{"compound": "monoclinic VAg5", "space_group": "P2/m, monoclinic", "method": "SOGGA", "total magnetic moment per atom [Bohr magnetons per atom]": 0.00}
{"compound": "hexagonal InAs", "space_group": "P6_3mc, hexagonal", "system": "on the lattice of InSb", "method": "PBEsol", "elastic stiffness c44 [GPa]": 18.59, "VRH Poisson's ratio": 0.064, "aggregate compressional wave velocity V_P [km s⁻¹]": 3.128, "aggregate shear-wave velocity V_S [km s⁻¹]": 2.135, "Debye temperature (elastic) [K]": 212.5, "experimental value": "unstrained InAs (F-43m): Poisson's ratio 0.282 (isotropic average of measured elastic constants), longitudinal speed of sound 4.28 km/s, transverse speed of sound 2.35 km/s; unstrained InAs (sphalerite, F-43m): Debye temperature 249 K"}
{"compound": "orthorhombic Na2CdBr4", "space_group": "Cmmm, orthorhombic", "system": "-2.25% uniaxial strain along [001]", "method": "HSE06", "d_max from Cd to its first coordination shell [angstrom]": 2.806, "average transverse strain [%]": 0.652}
{"compound": "Ni2In-type BaF2", "method": "HSE06", "electron effective mass m* [m_0]": 0.59}
{"compound": "orthorhombic TaMoRuIr5", "space_group": "Pmm2, orthorhombic", "method": "LDA", "density of states N(E) averaged over approximately E_F ± 0.2 eV [states/eV per atom]": 0.522}
{"compound": "orthorhombic VMoCu14", "space_group": "Imm2, orthorhombic", "method": "PBEsol", "density of states N(E) averaged over approximately E_F ± 0.4 eV [states/eV per atom]": 0.616, "electron spin polarization in an energy window around E_F [%]": 9.63, "largest single-site spin moment (m_max) [μB]": 1.411}
{"compound": "monoclinic ordered K2PtTe1.5Se0.5", "space_group": "Cm, monoclinic", "method": "r2SCANh", "calculated minimum direct band gap [eV]": 1.998}
{"compound": "monoclinic SiO2", "space_group": "P2_1/c, monoclinic", "method": "rigid-ion Morse (force field)", "remark": "doubtful", "mean atomic volume [Å³/atom]": 12.9, "experimental value": "SiO2 (P3221): volume 12.55 Å³/atom (diffraction)"}
{"compound": "trigonal Se", "space_group": "P3_121, trigonal", "system": "+1.5% uniaxial strain along [11-20]", "method": "vdW-DF2", "electron effective mass m* [m_0]": 0.20}
{"compound": "Mg2Cd3ZnS6", "space_group": "P2/m", "method": "HSE06@PBE", "calculated minimum direct band gap [eV]": 1.866}
{"compound": "La2NiAlO6", "space_group": "R-3", "system": "spins alternating (10-11) planes", "method": "r2SCAN", "density ρ [g/cm³]": 6.831, "mean nearest-neighbor separation [angstrom]": 1.993}
{"compound": "Ca3CdS4", "space_group": "Pmmm", "method": "PBEsol", "photon energy at which the absorption coefficient reaches 10 μm⁻¹ [eV]": 3.180, "589 nm reflectivity [%]": 22.52, "refractive index at a wavelength of 589 nm": 2.806, "Im(ñ) at 589 nm": 0.003, "refractive index at a wavelength of 193 nm": 2.034, "Im(ñ) at 193 nm": 1.906}